crystal & space group & case & expt. & theory & remark & result \\
\hline
SnGeO$_{4}$ (010) & #65 & - & - & r2SCAN+rVV10 & - & surface energy 1.56 J m-2 \\
Ga$_{2}$Ag$_{4}$Ca & #136 & - & - & DFT-r2SCAN & - & electrical resistivity due to phonon scattering at 300 K along the least resistive direction 15.56 μΩ·cm \\
In3GaO6 & R-3 & - & - & DFT-r2SCAN & without LO-TO splitting & top zone-centre optical mode 671 cm^-1 \\
Zr2AlSi & Amm2 & - & - & DFT-r2SCAN & - & mass density 5.25 g cm⁻³; E$_{compound}$ − E$_{competing}$ phases 24 meV atom⁻¹; E$_{coh}$ 5.69 eV per atom; electronic density of states at the Fermi level N(E$_{F}$) 0.48 per eV per atom \\
AlSiTe$_{3}$ & #162 & - & - & ensemble Monte Carlo (on r2SCAN's valleys corrected by HSE06) & with couplings borrowed from higher states & drop in electron drift velocity from its peak to its value at twice the peak field 11 %; electron peak velocity v$_{peak}$ 0.66 10⁷ cm/s; field required for 90% of maximum electron velocity 65 kV/cm; μ$_{e}$ along the field (Monte Carlo) 140 cm2/V·s; average carrier energy for electrons under a 100 kV/cm applied field 0.129 eV; mean electron velocity over the first 50 nm of travel (E = 100 kV/cm) 0.72 10⁷ cm/s \\
Pt$_{2}$MnSe$_{6}$ (001) & #12 & - & - & DFT-r2SCAN & - & surface energy 0.18 J m-2 \\
WMgBa$_{2}$O$_{6}$ & #225 & element: Mg & highest zone-centre phonon 807 cm⁻¹ (300 K, Raman spectroscopy) & a learned potential, harmonic, on a structure that the potential relaxed and DFT didn't & - & wavenumber of the lowest-lying q = 0 optical phonon computed with an ML potential (negative for an unstable mode) 127 cm^-1; ML-potential frequency of the top Gamma-point phonon excluding the LO shift 823 cm^-1; phonon ω$_{min}$ over cell-doubling q (ML potential, < 0 if imaginary) 82 cm^-1; frequency of the most unstable phonon mode with a machine-learned interatomic potential (negative, or 0 if all modes are stable) 0 cm^-1; upper limit of the phonon spectrum predicted by an ML potential 823 cm^-1; MLIP-predicted mean phonon wavenumber 329 cm^-1 \\
NaGe$_{2}$N$_{3}$ & #36 & - & - & DFT-r2SCAN & - & formation energy from the elements -0.34 eV per atom \\
CaAs$_{2}$O$_{6}$ & #162 & - & - & r2SCAN, quasi-harmonic to first order & - & average linear CTE at 300 K (r2SCAN) 6.04 ppm/°C; r2SCAN average linear TEC in the range 300–1000 K 7.6 ppm/°C; average Grüneisen parameter at 300 K (r2SCAN) 0.86; r2SCAN thermal pressure coefficient at 300 K 2.13 MPa/K \\
TiGe$_{2}$O$_{6}$ & #15 & - & - & Boltzmann equation in r2SCAN & - & relative coherence contribution to the lattice thermal conductivity at 300 K (BTE, r2SCAN) 13.75 %; κ$_{L}$ anisotropy (max/min) at 300 K from the r²SCAN phonon BTE 1.96; lowest principal lattice thermal conductivity at 300 K from the phonon Boltzmann equation with r2SCAN force constants 2.48 W/mK; average phonon linewidth-to-frequency ratio at 300 K from the Boltzmann transport equation with r2SCAN 2.74 %; avg. lattice thermal conductivity (LTC) at 300 K with the r2SCAN meta-GGA 3.36 W/mK \\
Zr$_{3}$YN$_{4}$ & #221 & - & - & r2SCAN, intrinsic part, bands filled at 300 K & - & r²SCAN intrinsic SHC for a spin current polarized along its flow direction 0 ħ/e S/cm; spin Hall conductivity (r2SCAN) -32 ħ/e S/cm \\
W$_{3}$Ta & #71 & - & - & r2SCAN+rVV10 & - & intermediate-to-maximum principal plasma frequency ratio 0.99; flat-surface absorptance averaged over the solar spectrum 37 %; light transmittance τ$_{v}$ of a layer of thickness 10 nm under daylight illumination 20 %; −Re(ε)/Im(ε) at a wavelength of 1064 nm 0.30; spectral reflectance at 1064 nm 68 %; polarization contrast in reflectance at 1064 nm 3 points \\
Ti$_{2}$HfC & #65 & - & - & the Boltzmann equation for a metal (r2SCAN, scaled by Ziman's formula, with PBEsol's spin-orbit correction) & - & ρ$_{ph}$(77 K) from Ziman's formula (r2SCAN, with any SOC correction) 3.98 μΩ·cm \\
In$_{2}$Zn$_{3}$Te$_{6}$ & #146 & - & - & DFT-HSE06 & - & V/N 32.5 Å3/atom \\
SnIn$_{2}$Sr$_{2}$S$_{7}$ & #11 & - & - & DFT-HSE06 & - & electron complexity factor (HSE06) 2; HSE06 electron effective mass along the lightest direction 0.47 mₑ; effective mass m* of electrons along the axis of largest mass from the HSE06 hybrid functional 19.98 mₑ; smallest HSE06 direct gap between the first and second conduction bands near the band edge 0.00 eV; assured Fermi surface complexity factor for electrons from HSE06 2; assured conduction-band density of states effective mass at the HSE06 level 1.37 mₑ \\
Sn$_{2}$Ba$_{3}$ & #96 & - & - & DFT-r2SCAN & - & r2SCAN phonon thermal conductivity in the a direction at 300 K from Boltzmann transport theory 0.72 W/mK; b-axis lattice thermal conductivity at 300 K from the Boltzmann transport equation with r2SCAN 0.72 W/mK; c-axis κ$_{lat}$ at 300 K from first-principles Boltzmann transport (r²SCAN) 0.71 W/mK; κ-weighted median phonon MFP (r2SCAN, BTE, 300 K) 17.9 nm; directionally averaged lattice thermal conductivity κ$_{l}$ at 300 K for a monoisotopic composition (Peierls–Boltzmann equation, r2SCAN) 0.72 W/mK; four-phonon contribution to the total scattering rate of heat-carrying phonons at 300 K (BTE, r2SCAN) 7.0 % \\
defect chalcopyrite Ga$_{2}$ZnSe$_{4}$ & #82 & - & - & at 0 K, r2SCAN & - & max. clamped EO coefficient r$_{ij}$ 3.85 pm/V; maximum clamped EO figure of merit n³r/ε$_{r}$ (ε$_{r}$ in the field direction) 6.90 pm/V; clamped (n³r)_max 67.4 pm/V \\
SrMg3SnN4 & Cm & - & - & Boltzmann equation in r2SCAN & - & relative coherence contribution to the lattice thermal conductivity at 300 K (BTE, r2SCAN) 3.44 %; κ$_{L}$ anisotropy (max/min) at 300 K from the r²SCAN phonon BTE 2.45; lowest principal lattice thermal conductivity at 300 K from the phonon Boltzmann equation with r2SCAN force constants 3.66 W/mK; average phonon linewidth-to-frequency ratio at 300 K from the Boltzmann transport equation with r2SCAN 1.43 %; avg. lattice thermal conductivity (LTC) at 300 K with the r2SCAN meta-GGA 5.69 W/mK \\
W$_{7}$Zr & #123 & - & - & linear response in r2SCAN & - & λ$_{e}$-ph 0.22 \\
In$_{4}$HgP$_{4}$S & #82 & - & - & DFT-HSE06 & - & theoretical E$_{gap}$ 1.01 eV \\
Ga$_{2}$Se$_{3}$ & #109 & - & Ga2Se3 (phase not stated): cohesive energy 3.37 eV per atom (heats of formation) & DFT-r2SCAN & - & mass density 4.44 g cm⁻³; E$_{compound}$ − E$_{competing}$ phases 11 meV atom⁻¹; E$_{coh}$ 3.35 eV per atom \\
Co$_{8}$Ge & #139 & - & - & DFT-r2SCAN & - & formation energy from the elements 0.03 eV per atom \\
melilite-type CoSr$_{2}$Ge$_{2}$O$_{7}$ & - & - & ordered moment 2.81 μB (for Co, 2.5 K, neutron powder diffraction), saturation moment per atom 0.285 μB (in a saturating field, in the basal plane, 1.4 K, pulsed-field magnetization) & r2SCAN+U & - & maximum local magnetic moment 2.50 μB; magnetization 0.00 T; E(lowest non-FM order) − E(FM) -3 meV per magnetic atom \\
BaMg4Si2 & Cmmm & (061) surface & - & DFT-r2SCAN & - & E$_{vac}$ − E$_{F}$ 3.03 eV \\